MgPtPd2 (space group P4/mmm), point defect Cu_Pd, 1 in 16; r²SCAN; lattice constant a 3.939 angstrom; length of lattice vector c 3.889 angstrom; average distance from the dopant site to its 12 nearest neighbors 2.744 angstrom; change in average atomic volume -0.617 %
Pt2PdAl (space group P4/mbm); PBEsol; lattice constant a 5.334 angstrom; length of lattice vector c 4.097 angstrom
RbInS2 (space group R-3m); HSE06; lattice constant a 6.800 angstrom; cell parameter along the b axis 3.926 angstrom; length of lattice vector c 7.920 angstrom; volumetric mass density 4.335 g cm⁻³; ⟨dNN⟩ 2.823 angstrom; S–neighbour distance averaged over the 3 closest atoms 2.666 angstrom
BaSrTl2I6 (space group R3); r²SCAN; lattice constant a 8.753 angstrom; length of lattice vector c 22.75 angstrom
NiAl4 (space group I4/mmm); r²SCAN; lattice constant a 2.763 angstrom; length of lattice vector c 18.78 angstrom
RbCeSe2 (space group R-3m); PBEsol; lattice constant a 4.328 angstrom; length of lattice vector c 23.56 angstrom; volumetric mass density 5.000 g cm⁻³; ⟨dNN⟩ 3.074 angstrom; shortest interatomic distance 2.956 angstrom; vs experimental value: a = 4.395, c = 23.786 Å (alpha-NaFeO2 type delafossite, 300 K, synchrotron x-ray and neutron powder co-refinement)
Rb2NaCrF6 (space group Fm-3m); r²SCAN; lattice constant a 8.393 angstrom; vs experimental value: a = 8.418 Å (cubic elpasolite)
SrCaSi4 (space group P-3m1), Cd substituting for Ca, 1 in 4; r²SCAN; lattice constant a 3.904 angstrom; length of lattice vector c 10.20 angstrom; average distance from the dopant site to its 6 nearest neighbors 2.999 angstrom; change in average atomic volume 0.141 %
In2Ga2Al3Sb7 (space group P1); r²SCAN; lattice constant a 4.433 angstrom; cell parameter along the b axis 7.670 angstrom; length of lattice vector c 13.31 angstrom
ScTi2Sb (space group Cmcm); r²SCAN; lattice constant a 4.041 angstrom; cell parameter along the b axis 19.78 angstrom; length of lattice vector c 4.048 angstrom; volumetric mass density 5.390 g cm⁻³; ⟨dNN⟩ 2.881 angstrom; shortest interatomic distance 2.826 angstrom
In5AlN6 (space group P3m1); r²SCAN; lattice constant a 3.461 angstrom; length of lattice vector c 17.07 angstrom
Fe2Pd5 (space group P-1); r²SCAN; lattice constant a 4.649 angstrom; cell parameter along the b axis 6.557 angstrom; length of lattice vector c 7.093 angstrom
Ag2Nb3Se6Te (space group Amm2); r²SCAN; lattice constant a 8.643 angstrom; cell parameter along the b axis 10.37 angstrom; length of lattice vector c 6.008 angstrom; volumetric mass density 6.758 g cm⁻³; ⟨dNN⟩ 2.621 angstrom; shortest interatomic distance 2.580 angstrom
GaS (space group R-3m), Mo substituting for Ga, 1 in 14; r2SCAN+D3(BJ); lattice constant a 3.598 angstrom; length of lattice vector c 23.13 angstrom; average distance from the dopant site to its 4 nearest neighbors 2.365 angstrom; change in average atomic volume 0.132 %
Ca8PdAu5 (space group I-4); r²SCAN; lattice constant a 9.015 angstrom; length of lattice vector c 9.061 angstrom
CsAuCdSe2 (space group C2/m); r²SCAN; lattice constant a 6.767 angstrom; cell parameter along the b axis 14.40 angstrom; length of lattice vector c 6.455 angstrom
Ga5PAs3Sb (space group Imm2); r²SCAN; lattice constant a 4.045 angstrom; cell parameter along the b axis 4.046 angstrom; length of lattice vector c 28.55 angstrom; volumetric mass density 5.161 g cm⁻³; ⟨dNN⟩ 2.459 angstrom; shortest interatomic distance 2.409 angstrom
BaTiO3 (barium metatitanate) (space group Amm2), point defect Y_Ba, 1 in 8; r²SCAN; lattice constant a 3.979 angstrom; cell parameter along the b axis 5.629 angstrom; length of lattice vector c 5.659 angstrom; average distance from the dopant site to its 12 nearest neighbors 2.752 angstrom; change in average atomic volume -2.657 %
MgIn12Sn3 (space group P4/mmm); PBEsol; lattice constant a 4.530 angstrom; length of lattice vector c 19.77 angstrom
Hf3Zr2C2N3 (space group Cm), point defect Cl_C (next to 3 Hf and 3 Zr), 1 in 6; r²SCAN; lattice constant a 5.697 angstrom; cell parameter along the b axis 3.289 angstrom; length of lattice vector c 13.49 angstrom; average distance from the dopant site to its 6 nearest neighbors 2.584 angstrom; change in average atomic volume 2.870 %
BaIr2Sn2 (space group Fddd); r²SCAN; lattice constant a 6.485 angstrom; cell parameter along the b axis 11.54 angstrom; length of lattice vector c 13.58 angstrom; volumetric mass density 9.931 g cm⁻³; ⟨dNN⟩ 2.795 angstrom; shortest interatomic distance 2.601 angstrom
YPtSn (space group P-62m); r²SCAN; lattice constant a 7.484 angstrom; length of lattice vector c 4.017 angstrom; volumetric mass density 10.30 g cm⁻³; ⟨dNN⟩ 2.876 angstrom; shortest interatomic distance 2.789 angstrom; vs experimental value: a = 7.433, c = 3.992 Å (Fe2P type)
Hf2Ti2CN3 (space group P4/mmm), point defect Si_C, 1 in 4; r²SCAN; lattice constant a 4.450 angstrom; length of lattice vector c 4.507 angstrom; average distance from the dopant site to its 6 nearest neighbors 2.378 angstrom; change in average atomic volume 3.364 %
β-tungsten monoboride (space group Cmcm); r²SCAN; lattice constant a 3.161 angstrom; cell parameter along the b axis 8.450 angstrom; length of lattice vector c 3.098 angstrom; volumetric mass density 15.62 g cm⁻³; ⟨dNN⟩ 2.094 angstrom; shortest interatomic distance 1.865 angstrom; vs experimental value: a = 3.135, b = 8.454, c = 3.066 Å (on the paper's own axes), density = 16 g/cm³ (β)
In8P5As2Sb (space group Amm2); r²SCAN; lattice constant a 8.543 angstrom; cell parameter along the b axis 8.538 angstrom; length of lattice vector c 12.07 angstrom
B2 VRu (space group Pm-3m), In substituting for V, 1 in 16; r²SCAN; lattice constant a 3.001 angstrom; average distance from the dopant site to its 8 nearest neighbors 2.697 angstrom; change in average atomic volume 1.527 %
BaAuAl2Ge (space group I4mm); r²SCAN; lattice constant a 4.443 angstrom; length of lattice vector c 11.38 angstrom
Heusler LiNi2Ge, point defect Mn_Ni, 1 in 16; r²SCAN; lattice constant a 5.647 angstrom; average distance from the dopant site to its 8 nearest neighbors 2.523 angstrom; change in average atomic volume 1.641 %
UCo2Ge2 (space group I4/mmm), point defect Mn_Co, 1 in 10; PBEsol (remark: doubtful); lattice constant a 3.960 angstrom; length of lattice vector c 9.665 angstrom; average distance from the dopant site to its 4 nearest neighbors 2.340 angstrom; change in average atomic volume 0.191 %
Pd8InAl2 (space group C2/m); r²SCAN; lattice constant a 13.70 angstrom; cell parameter along the b axis 4.078 angstrom; length of lattice vector c 6.306 angstrom; volumetric mass density 10.21 g cm⁻³; ⟨dNN⟩ 2.553 angstrom; β (conventional cell) 109.5 deg
tetragonal spinel ZnV2O4, point defect Co_Zn, 1 in 4; r²SCAN (remark: not the ground state); lattice constant a 5.937 angstrom; length of lattice vector c 8.350 angstrom; average distance from the dopant site to its 4 nearest neighbors 1.950 angstrom; change in average atomic volume 0.191 %
Heusler HfNi2Al (space group Fm-3m), point defect Ti_Hf, 1 in 8; r²SCAN; lattice constant a 6.019 angstrom; average distance from the dopant site to its 8 nearest neighbors 2.522 angstrom; change in average atomic volume -1.144 %